DFT results

Task: estimate the DFT (r2SCAN) result for Fe [Fm-3m, cubic] (+1% uniaxial strain along [111]) (remark: doubtful).
Answer: max. atomic spin moment m_s 2.940 μB, energy relative to the unstrained structure 0.983 meV/atom and applied uniaxial stress (σ > 0 for tension) 1.989 GPa
As measured, unstrained Fe (fcc, Fm-3m) has an ordered moment of 0.7 μB (for Fe, metastable fcc phase).

Task: estimate the TM result for Fe4WV5 [P4/mmm, tetragonal].
Answer: max. atomic spin moment m_s 1.086 μB

Task: estimate the hybrid DFT (HSE06) result for GaNiSi2O6 [R3, rhombohedral] (R3 order with 46% unlike pairs).
Answer: max. atomic spin moment m_s 1.592 μB

Q: What does PBEsol+U give for Mg2CuHg3O6 [C2/m]?
A: The max. atomic spin moment m_s is 0.786 μB.

Task: estimate the hybrid DFT (HSE06) result for NiCa3N2O [P4/mmm, tetragonal] (remark: not the ground state).
Answer: max. atomic spin moment m_s 1.239 μB

Task: estimate the DFT (r2SCAN) result for NiGd2BaO5 [Immm, orthorhombic].
Answer: max. atomic spin moment m_s 6.756 μB

Q: What does PBEsol+SOC give for Cu4AgDy [F-43m, cubic] (-2% biaxial strain in the (111) plane)?
A: The max. atomic spin moment m_s is 4.610 μB and the largest absolute orbital contribution to an atom's magnetic moment is 2.970 μB.

Task: estimate the hybrid DFT (HSE06) result for SrVF6 [R-3m] (spins ferromagnetic).
Answer: max. atomic spin moment m_s 0.958 μB

Q: What does mTASK give for LiCrTe2 [P-3m1] (spins up-up-down)?
A: The max. atomic spin moment m_s is 3.681 μB.
When LiCrTe2 (P-3m1) is measured, the ordered moment is 3.09 μB (for Cr, 1.8 K, neutron powder diffraction).

Task: estimate the DFT (LDA) result for MnSb4Se7 [C2/m, monoclinic] (spins 120° spiral).
Answer: max. atomic spin moment m_s 4.262 μB

Q: What does DFT (r2SCAN) give for MgCr2Cl6 [C2/m]?
A: The max. atomic spin moment m_s is 3.584 μB.

Q: What does SCAN0 give for CrO [P42/mmc] (-2.4% biaxial strain in the (001) plane)?
A: The max. atomic spin moment m_s is 3.481 μB.

Task: estimate the DFT (LDA) result for C10H14FeN4O12 [P-1, triclinic] (at 8 GPa).
Answer: max. atomic spin moment m_s 3.599 μB

Task: estimate the LDA (VWN) result for MnCdS2 [P-4m2] (remark: not the ground state).
Answer: max. atomic spin moment m_s 4.090 μB

Task: estimate the hybrid DFT (HSE06) result for VLiSe2 [P-3m1, trigonal] (at 4 GPa).
Answer: max. atomic spin moment m_s 1.904 μB

Q: What does hybrid DFT (HSE06) give for MnZn2O3 [P-3m1, trigonal]?
A: The max. atomic spin moment m_s is 4.554 μB.

Q: What does DFT (PBEsol) give for VGaCu2S4 [I-4, tetragonal]?
A: The max. atomic spin moment m_s is 1.761 μB.

Task: estimate the HSE06+D3(BJ) result for FeTeCl7 [P1, triclinic].
Answer: max. atomic spin moment m_s 3.994 μB

Q: What does TASK give for FeCaOTe [P2_1/m, monoclinic]?
A: The max. atomic spin moment m_s is 3.562 μB.

Q: What does DFT (r2SCAN) give for VMnSe3 [P2_1/m, monoclinic] (+2.25% biaxial strain in the (001) plane, other dimensions held)?
A: The max. atomic spin moment m_s is 3.865 μB.

Task: estimate the hybrid DFT (HSE06) result for hexagonal Gd2O3 (+3.6% shear strain between [11-20] and [1-100]).
Answer: max. atomic spin moment m_s 6.844 μB

Task: estimate the r2SCAN+rVV10 result for Ag2CoSnS4 [I-4] (-0.5% biaxial strain in the (001) plane).
Answer: max. atomic spin moment m_s 2.347 μB

Q: What does WC give for Ir6MnTa [P4/mmm, tetragonal] (spins up-up-down)?
A: The max. atomic spin moment m_s is 2.873 μB.

Task: estimate the hybrid DFT (HSE06) result for CrLaO4 [I4_1/a, tetragonal] (spins ferromagnetic).
Answer: max. atomic spin moment m_s 0.995 μB